Simulation summary

Calculations on orthorhombic TaTiP (Pnma, no. 62) with PET-OMat-S (machine-learned potential) yield a volume of 15.0 Å³ per atom.

Calculations on trigonal CsTlTaCl6 (P3m1, no. 156) (+3% biaxial strain in the (0001) plane) with TPSS yield a density of states within about 0.2 eV of the Fermi level of 1.185 states/eV per atom.

Calculations on Cd2InSbO6 (R3) with SevenNet-0+D3(BJ) (machine-learned potential) yield an elastic constant C44 of 58.18 GPa, a Poisson's ratio (Hill average) of 0.328, a longitudinal speed of sound in a polycrystal of 5.613 km/s, a transverse speed of sound in a polycrystal of 2.841 km/s and an elastic Debye temperature of 404.6 K.

With DFT-PBEsol, we obtain for Ti6Ge2Pt (P-62m) (on the lattice of Ti6Ge2Si) a bulk modulus of 162 GPa.

With DFT (LDA), we obtain for monoclinic Pd2Cu2Ag3 (Cm, no. 8) (+3% biaxial strain in the (010) plane) a density of states within about 0.2 eV of the Fermi level of 0.305 states/eV per atom.

Calculations on rocksalt GaTe (Fm-3m, no. 225) (-0.5% uniaxial strain along [110]) with hybrid DFT (HSE06) yield a calculated band gap of 0.00 eV. Measurements on unstrained GaTe (layered, C2/m) find a band gap of 1.8 eV (0 K).

Calculations on orthorhombic ScNaSnS4 (Imma, no. 74) with r2SCAN+D3(BJ)-ATM yield a hole mass (harmonic mean over directions) of 1.053 m_e.

With DFT (r2SCAN), we obtain for an atomically thin sheet of InBr3 an electron affinity of 4.12 eV.

With PBEsol+D3, we obtain for cubic Rb2AgLaCl6 (Fm-3m, no. 225) (-0.75% biaxial strain in the (110) plane) a calculated band gap of 3.25 eV.

With LDA (VWN), we obtain for D03-ordered Fe3Al (+0.75% uniaxial strain along [110]) a density of states within about 0.2 eV of the Fermi level of 1.031 states/eV per atom, a mean Fermi velocity of 2.063 10⁵ m/s, a spin polarisation near the Fermi level of -13.34 % and a largest spin moment on one atom of 2.273 μB. In experiments on unstrained Fe3Al (D03, Fm-3m), the ordered moment is 2.14 μB (for Fe, the other Fe site, not Fe1).

With rVV10, we obtain for orthorhombic C4H3F2N (Pbca, no. 61) (at 1 GPa) a volume of 9.5 Å³ per atom. Experimentally, C4H3F2N (Pbca) at ambient pressure has a volume of 10.40 Å³/atom (120 K, diffraction).

Calculations on monoclinic Ga5NPAs3 (Cm, no. 8) (at 2 GPa) with DFT (r2SCAN) yield a volume of 19.1 Å³ per atom.

Calculations on BeAg2GeS4 (I-42m) with DFT-PBEsol (remark: without LO-TO splitting) yield a highest zone-center phonon frequency of 559 cm⁻¹.

Calculations on trigonal Zr3Co2NiSi3 (P3m1, no. 156) with MACE-MPA-0 (machine-learned potential) yield a formation energy of -0.36 eV per atom.

Calculations on CdRhTe (F-43m) with SOGGA yield a formation energy of -0.19 eV per atom.

With HSE06+D3(BJ), we obtain for triclinic InAs7O12 (P1, no. 1) (remark: doubtful) a mean electron effective mass of 1.66 electron masses.